K2YO6Br (space group Fm-3m) by vdW-DF-cx => volume 13 Å³ per atom
Ir8PdPt (space group P4/m) by PBEsol => volume 14 Å³ per atom
rhombohedral ordered Hg0.2Cd0.8Se0.2Te0.8 (space group R3m), -0.75% biaxial strain in the (0001) plane by PBEsol => volume 33 Å³ per atom
tetragonal LiSrAs (space group P4/nmm) by r²SCAN => volume 23 Å³ per atom [experiment: LiSrAs (Pnma): volume = 23.13 Å³/atom (295 K, diffraction)]
Na2ScSbTe4 (space group P2/m) by r²SCAN => volume 30 Å³ per atom
orthorhombic ordered Si0.5Sn0.5 (space group Iba2) by PBEsol => volume 24 Å³ per atom
monoclinic ordered Cs0.5Rb2.5CO3F (space group Pm) by HSE06 => volume 20 Å³ per atom
rhombohedral RuCuBi2O6 (space group R3), at 6 GPa by PBEsol (remark: not the ground state) => volume 12 Å³ per atom